| Crystal | Space group | System | Theory | Remark | Result | observed |
|---|---|---|---|---|---|---|
| SbFe3F12 | Im-3m | - | r²SCAN | - | max. atomic spin moment m<sub>s</sub> 4.290 Bohr magnetons | - |
| orthorhombic ReMo3Se8 | Pmm2 | - | DFT-LDA | doubtful: it includes the strain energy of another functional's geometry | E<sub>form</sub> -0.58 eV atom⁻¹ | - |
| monoclinic Cu<sub>4</sub>In<sub>3</sub>ScO<sub>8</sub> | P2/m, #10 | - | DFT-LDA | - | CBM effective mass 0.49 m₀ | - |
| NaCuNb2O6 | R3 | - | DFT-LDA | - | E<sub>form</sub> -2.64 eV atom⁻¹ | - |
| trigonal In<sub>2</sub>SeS | P-3m1, #164 | (0001) biaxial strain, ε<sub>∥</sub> = -4.5%, ε<sub>⊥</sub> = 0 | HSE | - | theoretical energy gap 1.88 eV | - |
| HfVO4 | P4/mmm | - | r²SCAN | - | theoretical density 8.322 g/cm^3; mean NN distance 2.099 Å; lattice constant a 3.464 Å; c lattice constant 4.878 Å; average distance from the V site to its 8 nearest neighbors 2.089 Å | - |
| Hf<sub>3</sub>ZrSe<sub>8</sub> | - | two-dimensional (2D) nanosheet, uniaxially strained by +6% along a shortest lattice vector, transverse dimensions unchanged | GGA-PBE | - | hole effective mass (harmonic mean over directions) 0.183 m₀; strain energy E<sub>s</sub> 27.66 meV per atom; uniaxial stress (tension positive) 3.430 N/m | - |
| beta-silicon nitride | P6<sub>3</sub>/m, #176 | P63/m before relaxation | MS2 | - | theoretical energy gap 4.82 eV | Si3N4 (cubic spinel, Fd-3m): band gap = 4.8 eV (powder, soft X-ray absorption and emission spectroscopy) |
| trigonal Rb<sub>4</sub>GaVF<sub>12</sub> | P-3m1, #164 | - | PET-MAD-S 1.6 (machine-learned potential) | - | E<sub>form</sub> -3.09 eV atom⁻¹ | - |
| PdAg2Cu3Sn2 | Pm | - | GGA-PBE | - | volume per atom 16.6 A^3/atom | - |
| GeSiO4 | I-4 | - | GGA-PBE | - | lattice constant a 5.047 Å; c lattice constant 7.506 Å; theoretical density 2.861 g/cm^3; mean NN distance 1.657 Å; smallest first-neighbour distance of germanium 1.755 Å; maximum first-shell Ge–neighbour separation r<sub>max</sub> 1.755 Å | - |
| hexagonal Ga<sub>2</sub>SeS | P-6m2, #187 | - | PBE+D3(BJ) | - | CBM effective mass 0.16 m₀ | - |